When BiCuW$_{2}$O$_{8}$ (No. 13) is calculated with HSEsol, the computed band gap E$_{g}$ is 2.21 eV. When BiCuW2O8 (P1) is measured, the band gap is 1.8 eV (powder, UV-visible absorption). We ran vdW-DF-cx on TaSeBr (C2/m) and found that its computed band gap E$_{g}$ is 0.00 eV. We ran DFT-HSE06 on hafnium germanate (HfGeO$_{4}$) (No. 109) and found that its computed band gap E$_{g}$ is 3.81 eV. When MgZn$_{2}$Cl$_{6}$ (No. 24) is calculated with DFT-HSE06, the computed band gap E$_{g}$ is 5.87 eV. We ran r2SCANh on Ga$_{16}$RhSn$_{6}$TaO$_{40}$ (No. 1) and found that its computed band gap E$_{g}$ is 1.89 eV. When AcAsS (No. 11) is calculated with DFT-HSE06, the computed band gap E$_{g}$ is 0.90 eV. We ran r2SCAN+rVV10 on Sn2Nb2O7 (P-1) and found that its computed band gap E$_{g}$ is 0.78 eV. Measurements on Sn2Nb2O7 (pyrochlore, cubic, Fd-3m) find a band gap of 2.22 eV (powder, UV-vis diffuse reflectance). We ran DFT-HSE06 on Hg$_{3}$ZnF$_{4}$ (No. 14) and found that its computed band gap E$_{g}$ is 2.35 eV. We ran DFT-HSE06 on InSiS (R-3m) and found that its computed band gap E$_{g}$ is 1.61 eV. We ran DFT-HSE06 on TlScHfSe$_{4}$ (No. 62) and found that its computed band gap E$_{g}$ is 1.54 eV. When orthorhombic iron(III) molybdate is calculated with DFT-r2SCAN, the computed band gap E$_{g}$ is 2.16 eV. We ran GW (G0W0 from r2SCAN) on zinc-blende GaSb (F-43m) (start: r²SCAN) and found that its computed band gap E$_{g}$ is 0.90 eV. Experiment gives GaSb (F-43m) a band gap of 0.68 eV (sphalerite, 298 K).